According to SG4, a (001)-oriented surface of Sr₂SnS₃ (space group C2/c) (7.9 Å film) has a VBM depth below vacuum of 3.56 eV.
At the r2SCAN+D3(BJ)-ATM level, a two-dimensional crystal of ZrGeSeTe₃ (space group Cmc2₁) (2 layers) shows an electron affinity of 3.97 eV.
At the DFT-HSE06 level, LiAgAl₂S₄ (space group I-4) shows a theoretical largest energy gap near the Fermi level of 3.912 eV and a theoretical highest occupied to lowest unoccupied eigenvalue gap of 3.912 eV.
At the DFT (LDA) level, a (010)-oriented surface of Sc₃P (space group Pnma) (12.4 Å film) shows a D(E) averaged from about 0.2 eV below to about 0.2 eV above E_F of 1.271 states/eV per atom.
At the DFT-r2SCAN level, the (001) surface of Sc6Rh5Ge (space group Immm) (6.8 Å film) shows a surface energy γ of 1.64 J m⁻².
At the DFT-HSE06 level, ordered Sc₂In₀.₅Al₀.₅ (space group Amm2) shows a theoretical bandgap of 0.00 eV.
At the r2SCAN+rVV10 level, PdNi₂InSb (space group P3m1) shows a D(E) averaged from about 0.4 eV below to about 0.4 eV above E_F of 0.494 states/eV per atom.
According to vdW-DF, neutral v_Pd in tetragonal PdO (32-atom cell, O-rich) (remark: doubtful: it includes the strain energy of another functional's geometry) has a ΔE_f of -0.56 eV.
According to PET-OMAD-S (machine-learned potential), LaIrSn₃ (space group I4mm) has a second-order elastic constant C11 of 117.8 GPa, a second-order elastic constant C12 of 64.02 GPa, a second-order elastic constant C13 of 67.34 GPa, a second-order elastic constant C33 of 135.8 GPa and a second-order elastic constant C44 of -12.72 GPa.
According to DFT-r2SCAN, BaSrTiS₄ (space group I4mm) has a V/N of 24.7 Å^3/atom.
At the DFT-PBEsol level, Fe₃CoPtNi (space group Amm2) shows a net spin moment of 1.70 Bohr magnetons per atom.
According to PBEsol+U, a (11-20)-oriented surface of NaFeO₆I (space group P312) (7.5 Å film) has a maximum local spin moment of 4.101 μB.
According to DFT-HSE06, HfTa₅W₆ (space group Immm) has a theoretical bandgap of 0.00 eV.
According to DFT (LDA), a (110)-oriented surface of CaAlSi (space group I4₁md) (13.4 Å film) (remark: doubtful: it includes the strain energy of another functional's geometry) has a surface energy γ of 1.04 J m⁻².
At the PET-OMat-S (machine-learned potential) level, Ge_In (next to 4 Au, 3 Sb and 3 Sn) in Au₄In₃SnSb₄ (space group Cm) (1 in 9) shows a substitution energy of 0.39 eV.
At the r2SCAN+SOC level, Ba₂SrIn (space group P4/mmm) shows a D(E) averaged from about 0.4 eV below to about 0.4 eV above E_F of 0.990 states/eV per atom.
At the DFT-PBEsol level, neutral v_Sn (next to 1 As, 2 S and 3 Te) in Sn₄AsTe₂S (space group P2/m) (32-atom cell) shows a D(E) averaged from about 0.4 eV below to about 0.4 eV above E_F of 0.439 states/eV per atom.
At the DFT-r2SCAN level, a (10-10)-oriented surface of 2H-AgAlO₂ (12.5 Å film) shows a theoretical lowest direct band-gap energy E_dir of 2.312 eV.
According to BLYP, GeSi₂ (space group Pm) has a theoretical largest energy gap near the Fermi level of 0.661 eV and a theoretical highest occupied to lowest unoccupied eigenvalue gap of 0.661 eV.
According to r2SCAN+D3(BJ)-ATM, B substituting for Ga in In3GaAs4 (space group Amm2) (1 in 4) has a substitution energy of 2.13 eV.
At the DFT-PBEsol level, Nb substituting for Ru in B2 TiRu (space group Pm-3m) (1 in 16) shows a D(E) averaged from about 0.4 eV below to about 0.4 eV above E_F of 0.433 states/eV per atom.
At the MACE-MPA-0 (machine-learned potential) level, Mn₃FeCoPd₂Ni (space group C2/m) shows a formation enthalpy of -0.01 eV per atom.
At the DFT (LDA) level, Ta_Y in Y₂RuNi (space group P4/mmm) (1 in 16) shows a D(E) averaged from about 0.4 eV below to about 0.4 eV above E_F of 0.524 states/eV per atom.
At the DFT-HSE06 level, Cs_Rb in RbKCuAs (space group P2₁/m) (1 in 8) shows a substitution energy of 0.05 eV.
According to r2SCAN+rVV10, La₂GeI₂ (space group P-3m1) has a V/N of 37.7 Å^3/atom. Measurements on La2GeI2 (P-3m1) find a volume of 37.29 Å³/atom (diffraction).
According to DFT-r2SCAN, the (001) surface of ZrTiGe (space group I4/mmm) (7.4 Å film) has a D(E) averaged from about 0.2 eV below to about 0.2 eV above E_F of 1.130 states/eV per atom.
At the DFT-r2SCAN level, neutral v_S (site 1 of 3) in HfSn₃S₇Se (space group R3m) (24-atom cell, from the pure elements) shows a ΔE_f of 1.73 eV.
At the DFT-r2SCAN level, a (11-20)-oriented surface of RbMoTeO₆ (space group P312) (10.7 Å film) shows a VBM depth below vacuum of 7.48 eV.
At the r2SCAN+SOC level, the (10-10) surface of MoPd2Au2 (space group P-3m1) (9.7 Å film) shows a D(E) averaged from about 0.2 eV below to about 0.2 eV above E_F of 0.622 states/eV per atom.
At the DFT-PBEsol level, a (001)-oriented surface of LaRh₄Sn₆ (space group I-42m) (9.6 Å film) shows a surface energy γ of 1.13 J m⁻².
According to DFT-HSE06, the (110) surface of Ba3ZnN2O (space group P4/mmm) (8.6 Å film) has a mean NN distance of 2.263 Å, a distance between the top and bottom atomic planes of the slab of 5.872 Å and a shortest nearest-neighbor distance of 1.827 Å.
According to DFT-r2SCAN, Mg₂LaSi₂ (space group I4/mmm) has a cell length a of 4.338 Å and a c-axis lattice parameter of 11.49 Å.